full-Heusler GaCo2Hf, ε_[111] = -3%, uniaxial
functional: revTPSS
magnetic moment per atom: 0.25 Bohr magnetons per atom
experiment: unstrained GaCo2Hf (L2_1, Fm-3m): saturation moment per atom 0.135 μB

ordered Zr0.5Ti1.5N (space group Imma)
functional: DFT (r2SCAN)
frequency of the lowest Γ-point optical mode (negative values denote imaginary frequencies): 68.79 cm⁻¹

BaZnO2 (barium zinc oxide) (space group Cmcm), under biaxial strain of +3% in the (010) plane, other dimensions fixed
functional: hybrid DFT (HSE06)
calculated minimum direct band gap: 3.572 eV

Ni2LaP2 (space group I4/mmm), under biaxial strain of +2% in the (001) plane
functional: DFT-PBEsol
phonon-limited basal-plane resistivity at 300 K: 35.77 μΩ cm
c-axis ρe-ph at 300 K: 21.12 μΩ cm
λep: 0.478
electron MFP at 300 K: 6.672 nm
experiment: unstrained Ni2LaP2 (I4/mmm): resistivity 152 μΩ cm (polycrystal, 300 K, four-probe ac)

IrV5 (space group Cmmm)
functional: MACE-MPA-0 (machine-learned potential)
ΔHf: -0.31 eV per atom

Tl2NaIrF6 (space group Fm-3m)
functional: DFT-PBEsol
bulk modulus B: 51 GPa

Ga2SSe2 (space group Imm2), under biaxial strain of +1% in the (001) plane
functional: DFT (LDA)
volume per atom: 22.9 Å^3/atom

orthorhombic Sb2Se3 (space group Pnma), +2% uniaxial strain along [001], other dimensions held
functional: MACE-MPA-0+D3(BJ) (machine-learned potential)
frequency of the lowest Γ-point optical mode (negative values denote imaginary frequencies): 17.66 cm⁻¹

Au2VNb (space group P4/mmm), under biaxial strain of -1.5% in the (110) plane
functional: DFT (r2SCAN)
DOS near EF (about ±0.2 eV): 1.015 states/eV per atom
mean Fermi speed: 3.357 10⁵ m/s
strain energy Es: 4.761 meV per atom
average in-plane stress (σxx + σyy)/2 (tensile > 0): -3.902 GPa

Hg2Cd2S3Se (space group Pmm2)
functional: hybrid DFT (HSE06)
calculated minimum direct band gap: 1.034 eV

NaBaSF (space group P4/nmm)
functional: DFT (r2SCAN)
volume per atom: 22.6 Å^3/atom

KCP (space group Cc)
functional: DFT-PBEsol
volume per atom: 30.6 Å^3/atom

SnAu2Sb (space group R3m)
functional: DFT-PBEsol
remark: without LO-TO splitting
maximum zone-center phonon frequency (no LO-TO splitting): 125 cm⁻¹

ZnIn2Se4 (space group P-42m), +1% biaxial strain in the (001) plane
functional: DFT (LDA)
remark: without LO-TO splitting
maximum zone-center phonon frequency (no LO-TO splitting): 229 cm⁻¹

FeCr3V4 (space group C2)
functional: DFT-PBEsol
volume per atom: 11.8 Å^3/atom

ordered Li3Sb0.5As0.5 (space group P4/mmm), (1,1) superlattice
functional: DFT-PBEsol
bulk modulus B: 37 GPa